Simulation summary

Task: estimate the r2SCAN meta-GGA result for trigonal Al$_6$P$_5$As (P3m1, No. 156).
Answer: theoretical E$_g$ 1.61 eV

Q: What does HSE03 give for CdI2-type magnesium iodide (P-3m1, No. 164)?
A: The theoretical lowest direct band-gap energy E$_{dir}$ is 4.500 eV.

Q: What does DFT (PBE) give for tetragonal rubidium tetrafluoroborate (P4/mbm, No. 127)?
A: The cell volume per atom is 12.8 A^3/atom.
In experiments on RbBF4 (Pnma), the volume is 15.61 Å³/atom (diffraction).

Q: What does PET-OMat-S (machine-learned potential) give for monoclinic Ta$_3$HfC$_4$ (C2/m, No. 12)?
A: The incompressibility is 291 GPa.

Task: estimate the MS2 result for trigonal PbSiCSn (P3m1, No. 156) (at the lattice parameters of GeSiCSn).
Answer: D(E) averaged from about 0.2 eV below to about 0.2 eV above E$_F$ 0.306 states/eV per atom and average v$_F$ 4.191 10⁵ m/s

Q: What does PET-MAD-S 1.6 (machine-learned potential) give for MgSO4 (Cmcm) (-0.5% biaxial strain in the (001) plane)?
A: The energy difference ΔE with respect to the unstrained lattice is 0.335 meV per atom and the average in-plane normal stress (+ tensile, − compressive) is -1.003 GPa.

Q: What does PET-MAD-S 1.6 (machine-learned potential) give for InGaPSb (Pmm2)?
A: The cell volume per atom is 27.1 A^3/atom.

Q: What does PW91 give for cubic NiCo$_3$Si$_8$ (Pm-3m, No. 221) ((110)-plane biaxial strain: -4.5%, cell clamped out of plane) (remark: doubtful)?
A: The D(E) averaged from about 0.4 eV below to about 0.4 eV above E$_F$ is 0.263 states/eV per atom.